Simulation summary

When a sheet of GeSe is calculated with r²SCAN, the electron effective mass m* is 0.18 mₑ. We ran PW91 on a neutral As vacancy (next to 2 Ga and 2 In) in In3GaAs4 (Amm2) (32-atom cell) (remark: doubtful) and found that its total spin magnetic moment of the cell is 0.421 μB and its maximum spin magnetic moment on a single atom is 0.102 μB. We ran PET-OMAD-S (machine-learned potential) on tetragonal GeSe$_2$(110) (I$\bar{4}$2d, No. 122) (slab thickness = 8.6 Å) and found that its surface energy is 0.51 J/m². When a neutral Si vacancy in beta-Si3N4 (P63/m) (42-atom cell) is calculated with r²SCAN, the total spin magnetic moment of the cell is 4 μB and the maximum spin magnetic moment on a single atom is 0.680 μB. When monoclinic WP$_2$(110) (C2/m, No. 12) (slab thickness = 8.7 Å) is calculated with LDA, the electronic DOS in a window of about ±0.2 eV centered on the Fermi energy is 0.481 states/eV per atom. Experimentally, TiO2 (rutile, P42/mnm) has a mean surface energy of 2.2 J/m² (surface enthalpy). When the (100) surface of rutile TiO2 (P42/mnm) (13.9 Å film) is calculated with GGA-PBE, the surface energy is 0.60 J/m². When pyrite-type PtP$_2$ is calculated with GGA-PBEsol, the E$_{form}$ is -0.79 eV per atom. We ran GGA-PBEsol on As$_{\mathrm{O}}$ (next to 6 Mg) in tetragonal ZnCdMg$_6$O$_8$ (P4/mmm, No. 123) (1 in every 16 substituted) and found that its lattice parameter along the a axis is 4.203 angstrom, its c-axis length is 10.53 angstrom, its average distance from the impurity site to the 6 nearest atoms is 2.748 angstrom and its lattice volume change on a per-atom basis is 15.83 %. We ran LDA on Vac$_{\mathrm{Hf}}^{0}$ in trigonal HfTi$_2$CN$_2$ (P3m1, No. 156) (24-atom simulation cell) and found that its electronic DOS in a window of about ±0.4 eV centered on the Fermi energy is 0.272 states/eV per atom. When a 2D form of monoclinic SnZrS$_2$Se$_2$ (Pm, No. 6) (1-layer) is calculated with PBE+D3(BJ), the energy of cleavage is 0.35 J/m². When monoclinic In$_3$Al$_3$SbAs$_4$P (Cm, No. 8) is calculated with SevenNet-0 (machine-learned potential), the volume is 26.9 Å^3/atom. As measured, SrTiO3 (Pm-3m) has a = 3.9 Å (cubic) and a density of 5.13 g/cm³ (synthetic). When cubic SrTiO3 (Pm-3m) is calculated with GGA-PBEsol, the lattice parameter along the a axis is 3.896 angstrom, the mass per unit volume is 5.153 g cm⁻³, the mean nearest-neighbour (NN) spacing is 2.109 angstrom and the Ti–neighbour distance averaged over the 6 closest atoms is 1.948 angstrom. We ran LDA on the (100) surface of GaAlAs2 (C2) (20.3 Å film) and found that its IP is 5.16 eV. We ran r²SCAN on Eu$_{\mathrm{i}}^{0}$ in tetragonal Sn$_3$Eu (P4/mmm, No. 123) (32-atom simulation cell) and found that its electronic DOS in a window of about ±0.4 eV centered on the Fermi energy is 0.792 states/eV per atom, its spin polarisation near the Fermi level is 13.37 %, its total spin magnetic moment of the cell is 7.176 μB and its maximum spin magnetic moment on a single atom is 6.812 μB. We ran GGA-PBEsol on Sn3SSeTe (P3m1) and found that its volume is 26.6 Å^3/atom. When hexagonal VCsBr$_3$ (P6$_3$/mmc, No. 194) is calculated with SCAN (remark: not the ground state), the theoretical band gap is 1.63 eV. When As$_{\mathrm{S}}$ in zincblende ZnS (F$\bar{4}$3m, No. 216) (1 in every 16 substituted) is calculated with LDA (remark: doubtful), the ΔE$_{sub}$ is 2.86 eV. When orthorhombic AlGaInAs$_3$(010) (Imm2, No. 44) (slab thickness = 6.2 Å) is calculated with GGA-PBE, the CBM depth below vacuum is 4.64 eV. We ran GGA-PBE on a (110)-cut slab of HgTe (ca. 7 Å thick) and found that its CBM depth below vacuum is 4.22 eV. When monoclinic Ru$_2$Sb$_2$TeS(100) (P2$_1$, No. 4) (slab thickness = 11.9 Å) is calculated with revPBE (remark: doubtful: it includes the strain energy of another functional's geometry), the surface energy is 0.81 J/m². When tetragonal NbTaC$_2$ (P4/mmm, No. 123) is calculated with LDA, the electronic DOS in a window of about ±0.4 eV centered on the Fermi energy is 0.334 states/eV per atom. We ran HSE06@PBE on a 2D form of rhombohedral Ga$_2$TeSe (R3m, No. 160) (2-layer stack) (remark: doubtful) and found that its IP is 5.82 eV. Experimentally, NiScSb (F-43m) has a band gap of 0.38 eV (Arrhenius fit of resistivity). We ran LDA on half-Heusler NiScSb and found that its theoretical largest spacing between adjacent energy levels near the Fermi level is 0.312 eV and its theoretical energy gap between occupied and unoccupied states is 0.312 eV. We ran GGA-PBE on Cu$_{\mathrm{Pt}}$ (next to 5 In and 3 Mg) in rhombohedral In$_3$Pt$_2$Mg (R3m, No. 160) (1 in every 8 substituted) and found that its electronic DOS in a window of about ±0.4 eV centered on the Fermi energy is 0.380 states/eV per atom. We ran r²SCAN on MgPt3N3F3 (Pm) and found that its electronic DOS in a window of about ±0.4 eV centered on the Fermi energy is 0.304 states/eV per atom. When rhombohedral TaCrC$_2$(10$\bar{1}$0) (R$\bar{3}$m, No. 166) (slab thickness = 5.3 Å) is calculated with GGA-PBE (remark: doubtful: it includes the strain energy of another functional's geometry), the surface energy is 2.78 J/m². When rhombohedral B$_4$N$_2$AsP(11$\bar{2}$0) (R3m, No. 160) (slab thickness = 4.5 Å) is calculated with BLYP (remark: doubtful: it includes the strain energy of another functional's geometry), the surface energy is 0.14 J/m². When orthorhombic ReMoS$_4$ (Pmmn, No. 59) is calculated with PBE+D3(BJ), the electronic DOS in a window of about ±0.4 eV centered on the Fermi energy is 0.409 states/eV per atom, the Voigt–Reuss–Hill shear modulus is 41.68 GPa and the VRH Young's modulus is 100.1 GPa. When hexagonal CrSi$_2$(0001) (slab thickness = 6.4 Å) is calculated with GGA-PBE (remark: doubtful), the surface energy is 1.88 J/m². When the (100) surface of Co2ZrSi2 (I4/mmm) (5.6 Å film) is calculated with GGA-PBE (remark: doubtful: it includes the strain energy of another functional's geometry), the surface energy is 2.70 J/m². When Bi$_{\mathrm{Ta}}$ in rhombohedral W$_2$CTa (R$\bar{3}$m, No. 166) (1 in every 7 substituted) is calculated with BLYP (remark: doubtful: it includes the strain energy of another functional's geometry), the ΔE$_{sub}$ is 2.49 eV. We ran RPBE on Cd$_{\mathrm{Al}}$ (site 3 of 4) in orthorhombic Al$_2$GaScN$_4$ (Pmm2, No. 25) (25% Cd-doped) and found that its theoretical energy gap between occupied and unoccupied states is 0.000 eV.